DFT results

## K6Hg3O (potassium mercury oxide) (space group C2/m, monoclinic), under 2 GPa
LDA results
cell volume per atom: 28 Å3/atom

## In3Al2GaN6 (indium aluminum gallium nitride) (space group C2/m, monoclinic)
HISS results
cell volume per atom: 10 Å3/atom

## Sr2SnS3Se (space group Ama2)
PBEsol results
cell volume per atom: 27 Å3/atom

## NbZr2C (niobium zirconium carbide) (space group Cmcm, orthorhombic), (010) biaxial strain, ε = +2%
r²SCAN results
cell volume per atom: 17 Å3/atom

## B2PAs (space group P-4m2), -2.4% uniaxial strain along [100]
GFN1-xTB (tight binding) results
cell volume per atom: 12 Å3/atom

## TaVSi2Sb2 (space group P4mm, tetragonal)
PBEsol results
cell volume per atom: 17 Å3/atom

## AgCuCdSnSeS3 (space group P1), -1.5% biaxial strain in the (010) plane
r²SCAN+D3(BJ)-ATM results
cell volume per atom: 23 Å3/atom

## SNF (space group P-421c, tetragonal)
PET-MAD-S 1.6+D3(BJ) (machine-learned potential) results
cell volume per atom: 14 Å3/atom

## Zr2SnS2Se4 (space group P3m1)
MACE-MPA-0+D3(BJ) (machine-learned potential) results
cell volume per atom: 24 Å3/atom

## SrP3 (strontium phosphide) (space group C2/m, monoclinic)
r²SCANh results
cell volume per atom: 23 Å3/atom

## Au2HgTe2 (gold mercury telluride) (space group Pmmn, orthorhombic)
r²SCAN results
cell volume per atom: 26 Å3/atom

## Y2Ir6B (yttrium iridium boride) (space group Fm-3m, cubic)
HSEsol results
cell volume per atom: 15 Å3/atom

## In4S4TeSe (space group Imm2, orthorhombic)
PBEsol results
cell volume per atom: 31 Å3/atom

## GeSi3C6 (space group Cm), at 15 GPa
r²SCAN results
cell volume per atom: 9 Å3/atom

## SrTiF6 (space group R-3m), -0.75% biaxial strain in the (0001) plane
r²SCAN results
cell volume per atom: 13 Å3/atom

## HfGeO4 (space group I41/a)
PBEsol results
cell volume per atom: 10 Å3/atom
lab value: volume = 10.34 Å³/atom (diffraction)